Calculations on Y3CoTe in P21/m with r²SCAN+rVV10 (remark: doubtful: it includes the strain energy of another functional's geometry) yield a formation enthalpy of -0.68 eV atom⁻¹.
With PET-OMat-S (machine-learned potential), we obtain for IrCu4Ag4 in No. 139 a Voigt–Reuss–Hill shear modulus of 37.21 GPa, an E_VRH of 101.8 GPa, a c11 of 200.3 GPa, a c12 of 75.66 GPa, a c13 of 108.8 GPa and a c33 of 169.4 GPa.
With r²SCAN+D3(BJ), we obtain for Hf2TaTe6 in No. 12 a formation enthalpy of -0.75 eV atom⁻¹.
With HSE06 hybrid DFT, we obtain for HfFePtSi2 in No. 119 a theoretical band gap E_g of 0.00 eV.
Calculations on SrPt2SiGe in No. 107 with HSE06 hybrid DFT yield a formation enthalpy of -0.87 eV atom⁻¹.
With HSE06 hybrid DFT, we obtain for In4Al2Sb3As3 in No. 115 (+2.4% biaxial strain in the (001) plane) an absorption edge at α = 10 μm⁻¹ of 1.792 eV, a reflectivity at 589 nm of 37.22 %, a refractive index at 193 nm of 0.989 and an extinction coefficient at 193 nm of 2.376.
Calculations on Nb4W5 in C2/m with PET-OMat-S (machine-learned potential) yield a Voigt–Reuss–Hill shear modulus of 73.57 GPa, an E_VRH of 199.7 GPa, a Poisson's ratio ν_H in the Hill approximation of 0.357, a polycrystalline longitudinal elastic wave velocity v_l of 4.861 km/s, a polycrystalline transverse sound velocity of 2.293 km/s and an elastic-constant Debye temperature T_D of 298.6 K.
Calculations on SrNiYTaO6 in F-43m with DFT (PBEsol) (remark: without LO-TO splitting) yield an ω_max(Γ) of 867 1/cm.
With AM05+SOC, we obtain for FePdNi in No. 187 (remark: doubtful: it includes the strain energy of another functional's geometry) a structural energy difference relative to the C2/m form of 52.42 meV atom⁻¹.
Calculations on YTeS in Cm with MACE-MPA-0 (machine-learned potential) (remark: without LO-TO splitting) yield an ω_max(Γ) of 287 1/cm.
With DFT (PBEsol), we obtain for K2TaI6 in Fm-3m a mean atomic volume of 38.8 A^3/atom.
Calculations on Fe7Ga in I4/mmm with TASK yield a net magnetic moment μ of 2.35 μ_B/atom.
Calculations on bcc Tl with DFT (PBEsol) yield a mean atomic volume of 28.5 A^3/atom. When it is measured, the volume is 29.25 Å³/atom (diffraction).
With rSCAN, we obtain for TaRuCo2 in No. 123 (+1.2% uniaxial strain along [100]) a theoretical band gap E_g of 0.00 eV.
With r2SCAN meta-GGA, we obtain for La2YBiO4Te2 in No. 38 (-3% uniaxial strain along [010]) a m_h* (harmonic average over directions) of 0.599 m₀, a strain energy E_s of 8.401 meV atom⁻¹ and a uniaxial stress σ (positive in tension) of -4.184 GPa.
Calculations on Zn7S3Se4 in No. 44 (+0.5% biaxial strain in the (001) plane) with HSE06 hybrid DFT yield a theoretical band gap E_g of 2.58 eV.